[r²SCAN0] rock-salt ytterbium monoselenide: elastic constant C33 = 129 GPa, elastic constant C44 = 30.6 GPa, elastic constant C66 = 30.6 GPa
[PET-OMat, harmonic, on a structure that the potential relaxed and DFT didn't] GdFeO3-type YTiO3 (remark: without LO-TO splitting): highest zone-center phonon = 507 cm⁻¹; vs observed: highest zone-centre phonon 650 cm⁻¹ (single crystal, 80 K, polarized Raman scattering)
[PET-MAD, harmonic, on a structure that the potential relaxed and DFT didn't] zinc-blende mercury selenide (remark: without LO-TO splitting): highest zone-center phonon = 111 cm⁻¹; vs observed: highest zone-centre phonon 133 cm⁻¹ (90 K, Raman scattering)
[rVV10] Heusler Co2FeGa: magnetic moment = 1.25 μB per atom; vs observed: saturation moment per atom 1.26 μB